Within HSE, Mg4P2O (space group I4/mmm) is found to have a calculated direct band gap of 2.601 eV.

Cs2Ga2As2O (space group C2/m) ([100]–[010] shear strain: +4.5%) was studied in HSE, where its calculated direct band gap equals 1.730 eV, its strain energy per atom equals 3.982 meV per atom and its shear stress component equals 1.049 GPa.

Zn4HgSTe4 (space group R3m) was studied in HSE, where its calculated direct band gap equals 0.651 eV.

Measurements on BN (hexagonal (h-BN), P63/mmc) find a smallest direct gap of 6.4 eV (film, 300 K, photocurrent spectroscopy). c-BN (uniaxially strained by +3.6% along [111]) was studied in HSE, where its calculated direct band gap equals 9.332 eV.

Within PBE0-1/3, Sb2Te5 (space group Fdd2) (on the lattice of As2Te5) is found to have a calculated direct band gap of 2.088 eV.

Within mBEEF, pyrophanite (MnTiO3) is found to have a calculated direct band gap of 2.106 eV.

TlGaSSe (space group P63mc) (+2.4% biaxial strain in the (0001) plane) was studied in HSE06+D3(BJ), where its calculated direct band gap equals 0.561 eV, its strain energy per atom equals 11.12 meV per atom and its mean in-plane normal stress in the tension-positive convention equals 2.631 GPa.

InAl3Sb2As2 (space group Cm) ((010) in-plane biaxial strain of +1.6%) was studied in HSE, where its calculated direct band gap equals 0.430 eV, its strain energy per atom equals 5.402 meV per atom and its mean in-plane normal stress in the tension-positive convention equals 1.950 GPa.

Within HSE12, the tungsten molybdenum silicide WMo2Si6 (space group C222) is found to have a calculated direct band gap of 1.293 eV.

Within HSE, Hg2Cd3S4Se (space group R3m) (+3% (0001) biaxial strain, out-of-plane dimension fixed) is found to have a calculated direct band gap of 0.696 eV, a strain energy per atom of 18.30 meV per atom and a mean in-plane normal stress in the tension-positive convention of 3.481 GPa.

Within CAM-B3LYP, Hg2SSe (space group P3m1) is found to have a calculated direct band gap of 2.476 eV.

Within GGA-PBEsol, In2AlP2As (space group Cm) (at 1.5 GPa) is found to have a calculated direct band gap of 0.906 eV.

In3AlP2Sb2 (space group Cmm2) was studied in r²SCAN, where its calculated direct band gap equals 0.456 eV.

Ca3Al2As4 (space group C2/c) (+2.4% biaxial strain in the (010) plane, other dimensions held) was studied in SCAN+rVV10, where its calculated direct band gap equals 1.497 eV.

SnPS3 (space group R-3) (uniaxially strained by -3% along [11-20]) was studied in evGW0@PBEsol (remark: doubtful: the cells may differ in a second way, such as a distortion that only some of them made, so their differences needn't come from the stated change), where its calculated direct band gap equals 2.425 eV.

As measured, unstrained CdSe (hexagonal, P63mc) has a band gap of 1.74 eV. hexagonal CdSe (-1.5% (11-20) biaxial strain, out-of-plane dimension fixed) was studied in GLLB-SC, where its calculated direct band gap equals 1.523 eV.

Within HISS, the indium gallium aluminum selenide In2GaAlSe4 (space group C2) ((001) in-plane biaxial strain of +4.5%) is found to have a calculated direct band gap of 2.399 eV.

Experiment gives Ga3AlN4 (alloy, P63mc) a band gap of 3.95 eV (film, 106 nm, 300 K, spectroscopic ellipsometry). the gallium aluminum nitride Ga3AlN4 (space group Amm2) ([001] axis strained by +3%, remaining dimensions unchanged) was studied in SCAN, where its calculated direct band gap equals 2.319 eV.

Measurements on unstrained C (diamond, Fd-3m) find a smallest direct gap of 7.3 eV (298 K). C (space group Fd-3m) (+3.38% shear strain between [001] and [110]) was studied in GW (G0W0 from HSE06), where its calculated direct band gap equals 7.226 eV.

the lithium gold oxide LiAuO2 (space group Cmcm) was studied in HSE, where its calculated direct band gap equals 3.359 eV.

Within r2SCAN+D3(BJ)-ATM, HgZn3SeTe3 (space group R3m) (on the lattice of HgZn3STe3) is found to have a calculated direct band gap of 0.332 eV.

Within SCAN, the calcium tin sulfide CaSn2S3 (space group P-3m1) is found to have a calculated direct band gap of 0.704 eV.

Within mTASK, Rb2SnCl2Br4 (space group C2/m) is found to have a calculated direct band gap of 3.021 eV.

the magnesium zinc telluride Mg3Zn2Te5 (space group I-4m2) ([001] axis strained by +2.25%, remaining dimensions unchanged) was studied in r2SCAN+D3(BJ), where its calculated direct band gap equals 2.152 eV.

Within DSH+SOC, the potassium lithium cadmium sulfide KLiCdS2 (space group P2/c) is found to have a calculated direct band gap of 3.989 eV.

Within HSE, Cd4Zn3S6Se (space group R3m) ((0001) in-plane biaxial strain of +1%) is found to have a calculated direct band gap of 1.741 eV, a strain energy per atom of 1.585 meV per atom and a mean in-plane normal stress in the tension-positive convention of 1.069 GPa.

CsZn2BO3Cl2 (space group R32) ((0001) in-plane biaxial strain of -1%) was studied in RS-DDH, where its calculated direct band gap equals 8.082 eV.

the magnesium cadmium zinc oxide MgCdZn2O4 (space group P-42m) was studied in HSE, where its calculated direct band gap equals 2.416 eV.

When unstrained BaTiO3 (tetragonal, P4mm) is measured, the smallest direct gap is 3.13 eV (single crystal, 298 K, from k^2 extrapolation, optical absorption edge). Within ωB97X, rhombohedral BaTiO3 (uniaxially strained by -0.8% along [1-100]) is found to have a calculated direct band gap of 8.962 eV.

Within HSE, GaAl4N5 (space group I4/m) (at 16 GPa) is found to have a calculated direct band gap of 5.790 eV.

In the lab, unstrained Cs3Bi2Br9 (P-3m1) shows a band gap of 2.5 eV. the cesium bismuth bromide Cs3Bi2Br9 (space group P-3m1) ((0001) in-plane biaxial strain of -3%) was studied in GW (G0W0 from r2SCAN), where its calculated direct band gap equals 4.252 eV.

TaNbAs2O10 (space group Amm2) was studied in HSE, where its calculated direct band gap equals 4.987 eV, its G_Hill equals 38.65 GPa, its Hill Young's modulus EH equals 103.9 GPa, its Poisson's ratio (Voigt–Reuss–Hill average) equals 0.344, its polycrystalline longitudinal sound velocity equals 5.880 km/s and its vt (polycrystal) equals 2.865 km/s.